DFT results

La2 Mn2 N1 Si2 in No. 12 / DFT (r2SCAN) / atomic volume: 18.8 Å³/atom
Gd2Hg in P63/mmc / r2SCAN+rVV10 / formation energy per atom: -0.37 eV per atom
Al1 Fe1 Li2 O4 in No. 20 / r2SCAN+U / magnetization M: 0.00 μB per atom
ZrMnGe in P-62m / DFT (r2SCAN) / shear elastic modulus: 80 GPa / E-modulus: 195 GPa
Ca1 Se2 Zn1 in No. 115 / G0W0 with spin-orbit coupling / calculated bandgap: 3.05 eV
orthorhombic Bi$_2$SiO$_5$ in No. 36 / DD-RSH-CAM with spin-orbit coupling / calculated bandgap: 4.67 eV
Co6 Ge1 Si1 in No. 123, dilute Cu dopant / DFT (r2SCAN) / lattice volume change per dissolved copper atom: 0.7 Å³
GaTe in R3m / HSE06+D3 / atomic volume: 28.7 Å³/atom; vs measured: GaTe (C2/m): volume = 29.94 Å³/atom (diffraction)
CrICl2 in C2/m / rev-vdW-DF2 / mass per unit volume: 3.97 g/cm3 / energy above the convex hull of competing phases: 8 meV/atom
Ir1 Ni3 Sc2 in No. 166, (02$\bar{2}$1) surface, spin polarization neglected / DFT (r2SCAN) / WF: 3.97 eV
S4 Sc2 Zn1 in No. 227 / r2SCANh / magnetization M: 0.00 μB per atom
YZnPO in R-3m / DFT (r2SCAN) / bulk modulus B: 108 GPa
O8 V2 Zn3 in No. 64 / derived from HSE06, and from the study of doping limits (r2SCAN, against HSE06's band edges) / energy difference between the n-type and p-type doping limits: 2.15 eV
LiTi3S6 in P-3m1, (0001) surface / r2SCAN+rVV10 / E$_{surf}$: 0.19 J m⁻²
beta-Rh$_2$As, phosphorus interstitial / DFT (r2SCAN) / volume change on inserting one P atom: 30.0 Å³ / M$_{tot}$(host cell + one P atom) − M$_{tot}$(host cell): 0.00 μ_B
perovskite GdScO$_3$ / PBEsol, at the ground state's structure / estimated energy separation from the Ce³⁺ 5d state to the conduction band minimum: 0.40 eV
Fe1 Si2 Y1 in No. 63, (170) surface / DFT (r2SCAN) / E$_{surf}$: 1.37 J m⁻²
double perovskite Sr$_2$MnTeO$_6$ in No. 14 / hybrid DFT (HSE06) / calculated bandgap: 2.32 eV
Al4 Co2 Fe1 in No. 139 / DFT (r2SCAN) / largest atomic magnetic moment: 1.49 μ_B / saturation magnetisation μ_0M_s: 0.03 T / magnitude of the spin polarization at the Fermi level: 48 %
Cd1 La12 Ni6 in No. 204 / DFT (r2SCAN) / elongation of the equilibrium morphology: 1 / flatness of the equilibrium crystal shape: 1 / area-averaged γ of the equilibrium crystal shape (ECS): 0.88 J m⁻² / energy of formation for a particle 5 nanometres in size: -0.068 eV per atom / Wulff crystal sphericity: 0.98 / {100} Wulff area fraction: 9.1 %
Ga3 N4 Y1 in No. 8 / hybrid DFT (HSE06) / calculated direct band gap: 2.81 eV / calculated electronic band gap E$_g$ with SOC included: 2.51 eV
As3 Cd4 Cs1 in No. 123 / hybrid DFT (HSE06) / calculated bandgap: 0.84 eV
Al35 N36 W1 in No. 8 / hybrid DFT (HSE06) / calculated bandgap: 1.57 eV
Ca3 Mg1 S4 in No. 123 / r2SCAN+rVV10 / formation energy per atom: -2.25 eV per atom
SrMg2Bi2 in P-3m1 / DFT (r2SCAN) / shear elastic modulus: 26 GPa / E-modulus: 62 GPa
Al1 Cu1 Na2 P2 in No. 72 / r2SCAN+rVV10 / atomic volume: 17.8 Å³/atom
Bi1 In24 S48 Sc7 in No. 146 / r2SCANh / calculated bandgap: 2.03 eV
Al7 Cu8 O16 Ti1 in No. 166 / B3LYP (remark: the magnetic order is undecided) / magnetization M: 0.00 μB per atom
Cd3 Hg1 in No. 194 / DFT (r2SCAN) / bulk modulus B: 47 GPa
Hf3 N4 Na1 in No. 194, (0001) surface / DFT (r2SCAN) / WF: 2.50 eV
S4 Zr3 in No. 12 / DFT (r2SCAN) / magnetization M: 0.00 μB per atom
C2 Gd1 K1 O6 in No. 15 / DFT (r2SCAN) / calculated bandgap: 4.39 eV